SrNbRu2Si2 (space group P4mm) by MACE-MPA-0 (machine-learned potential) -> elastic stiffness constant C44 19.96 GPa, polycrystalline Poisson's ratio ν (Hill average) 0.331, longitudinal wave velocity of the polycrystalline aggregate 4.734 km/s, polycrystalline shear wave velocity 2.381 km/s, Debye temperature derived from elastic moduli 293.5 K
rock-salt hafnium(III) nitride by MS2 -> elastic stiffness constant C44 122.3 GPa, polycrystalline Poisson's ratio ν (Hill average) 0.261, longitudinal wave velocity of the polycrystalline aggregate 6.061 km/s, polycrystalline shear wave velocity 3.448 km/s, Debye temperature derived from elastic moduli 507.6 K [experimental value: C44 = 150 GPa (rock salt), Poisson's ratio = 0.28 (sound velocity), Debye temperature = 291 K (NaCl type, 298 K, diffraction, X-ray Debye-Waller factors)]
TiSn2SSe5 (space group P3m1) by LDA -> elastic stiffness constant C44 11.68 GPa, polycrystalline Poisson's ratio ν (Hill average) 0.263
Ca4SbAs (space group I4mm) by MACE-MPA-0 (machine-learned potential) -> elastic stiffness constant C44 24.49 GPa, polycrystalline Poisson's ratio ν (Hill average) 0.188, longitudinal wave velocity of the polycrystalline aggregate 4.555 km/s, polycrystalline shear wave velocity 2.824 km/s, Debye temperature derived from elastic moduli 298.6 K
MnVAsBi (space group P3m1) by SevenNet-l3i5 (machine-learned potential) -> elastic stiffness constant C44 36.43 GPa, polycrystalline Poisson's ratio ν (Hill average) 0.390, longitudinal wave velocity of the polycrystalline aggregate 3.599 km/s, polycrystalline shear wave velocity 1.526 km/s, Debye temperature derived from elastic moduli 190.6 K
CsAlSiO4 (space group P63) by SevenNet-l3i5 (machine-learned potential) -> elastic stiffness constant C44 43.30 GPa, polycrystalline Poisson's ratio ν (Hill average) 0.232, longitudinal wave velocity of the polycrystalline aggregate 5.913 km/s, polycrystalline shear wave velocity 3.494 km/s, Debye temperature derived from elastic moduli 451.8 K
InGa2As3 (space group I-4m2) by PBEsol (remark: doubtful) -> elastic stiffness constant C44 43.45 GPa, polycrystalline Poisson's ratio ν (Hill average) 0.267, Vickers hardness (empirical model) 5.043 GPa, longitudinal wave velocity of the polycrystalline aggregate 4.406 km/s, polycrystalline shear wave velocity 2.483 km/s, Debye temperature derived from elastic moduli 283.2 K
BaAlS2F (space group P4/mmm) by LDA -> elastic stiffness constant C44 69.44 GPa
Co6ZrVGe5 (space group P-6m2) by PET-OMat-S (machine-learned potential) -> elastic stiffness constant C44 69.74 GPa
Nb5P6 (space group P63/mcm) by PET-OMat-S (machine-learned potential) -> elastic stiffness constant C44 76.84 GPa, polycrystalline Poisson's ratio ν (Hill average) 0.297, longitudinal wave velocity of the polycrystalline aggregate 5.750 km/s, polycrystalline shear wave velocity 3.091 km/s, Debye temperature derived from elastic moduli 398.0 K
InAs (indium monoarsenide) (space group P63mc), on the lattice of InSb by SevenNet-l3i5 (machine-learned potential) -> elastic stiffness constant C44 17.30 GPa, polycrystalline Poisson's ratio ν (Hill average) 0.031, longitudinal wave velocity of the polycrystalline aggregate 2.965 km/s, polycrystalline shear wave velocity 2.062 km/s, Debye temperature derived from elastic moduli 201.0 K [experimental value: unstrained InAs (F-43m): Poisson's ratio = 0.3, longitudinal speed of sound = 4.28 km/s, transverse speed of sound = 2.35 km/s, Debye temperature = 249 K (bulk value)]
In2PAs (space group P3m1) by LDA (remark: doubtful) -> elastic stiffness constant C44 24.11 GPa, polycrystalline Poisson's ratio ν (Hill average) 0.299, Vickers hardness (empirical model) 4.380 GPa, longitudinal wave velocity of the polycrystalline aggregate 4.363 km/s, polycrystalline shear wave velocity 2.337 km/s, Debye temperature derived from elastic moduli 261.5 K
Ca4Sc2Mn2O11 (space group P4/mmm) by PET-OMat-S (machine-learned potential) (remark: not the ground state) -> elastic stiffness constant C44 41.21 GPa
ScYAl2O6 (space group R3) by MACE-MPA-0 (machine-learned potential) -> elastic stiffness constant C44 82.41 GPa, polycrystalline Poisson's ratio ν (Hill average) 0.302, longitudinal wave velocity of the polycrystalline aggregate 8.109 km/s, polycrystalline shear wave velocity 4.315 km/s, Debye temperature derived from elastic moduli 647.9 K
AgFeMn2O6 (space group R3) by SevenNet-l3i5 (machine-learned potential) -> elastic stiffness constant C44 30.57 GPa, polycrystalline Poisson's ratio ν (Hill average) 0.365, longitudinal wave velocity of the polycrystalline aggregate 5.952 km/s, polycrystalline shear wave velocity 2.746 km/s, Debye temperature derived from elastic moduli 415.0 K
Al2AsSb (space group R3m) by PET-OMat-S (machine-learned potential) -> elastic stiffness constant C44 28.70 GPa
TiMoN2 (space group P3m1) by PET-OMat-S (machine-learned potential) -> elastic stiffness constant C44 178.9 GPa
Zn3S2Se (space group P3m1) by PET-OMat-S (machine-learned potential) -> elastic stiffness constant C44 27.06 GPa, polycrystalline Poisson's ratio ν (Hill average) 0.288, longitudinal wave velocity of the polycrystalline aggregate 4.902 km/s, polycrystalline shear wave velocity 2.675 km/s, Debye temperature derived from elastic moduli 320.3 K
Ba2RuNbO6 (space group P4/mmm) by MACE-MPA-0 (machine-learned potential) -> elastic stiffness constant C44 76.66 GPa, polycrystalline Poisson's ratio ν (Hill average) 0.302, longitudinal wave velocity of the polycrystalline aggregate 6.111 km/s, polycrystalline shear wave velocity 3.254 km/s, Debye temperature derived from elastic moduli 448.6 K
GaSc4N5 (space group R-3m) by PET-OMat-S (machine-learned potential) -> elastic stiffness constant C44 87.88 GPa, polycrystalline Poisson's ratio ν (Hill average) 0.269, longitudinal wave velocity of the polycrystalline aggregate 8.481 km/s, polycrystalline shear wave velocity 4.767 km/s, Debye temperature derived from elastic moduli 706.1 K
Hg3Zn3STe5 (space group P3m1) by Stillinger-Weber (force field) -> elastic stiffness constant C44 16.39 GPa, polycrystalline Poisson's ratio ν (Hill average) 0.349, longitudinal wave velocity of the polycrystalline aggregate 3.170 km/s, polycrystalline shear wave velocity 1.525 km/s, Debye temperature derived from elastic moduli 165.8 K
Cd5SSe4 (space group R3m) by Stillinger-Weber (force field) -> elastic stiffness constant C44 30.59 GPa, polycrystalline Poisson's ratio ν (Hill average) 0.250, longitudinal wave velocity of the polycrystalline aggregate 4.213 km/s, polycrystalline shear wave velocity 2.432 km/s, Debye temperature derived from elastic moduli 267.7 K
NbTiCN (space group P3m1) by MACE-MPA-0 (machine-learned potential) -> elastic stiffness constant C44 105.2 GPa, polycrystalline Poisson's ratio ν (Hill average) 0.305, longitudinal wave velocity of the polycrystalline aggregate 8.518 km/s, polycrystalline shear wave velocity 4.513 km/s, Debye temperature derived from elastic moduli 679.2 K [experimental value: NbTiCN (alloy, Fm-3m): Poisson's ratio = 0.22 (sound velocity)]
Si2CGe (space group P-4m2) by LDA -> elastic stiffness constant C44 94.05 GPa, Hill-averaged shear modulus G_H 62.05 GPa, Young's modulus (Voigt–Reuss–Hill average) 160.7 GPa, polycrystalline Poisson's ratio ν (Hill average) 0.295, Vickers hardness (empirical model) 9.369 GPa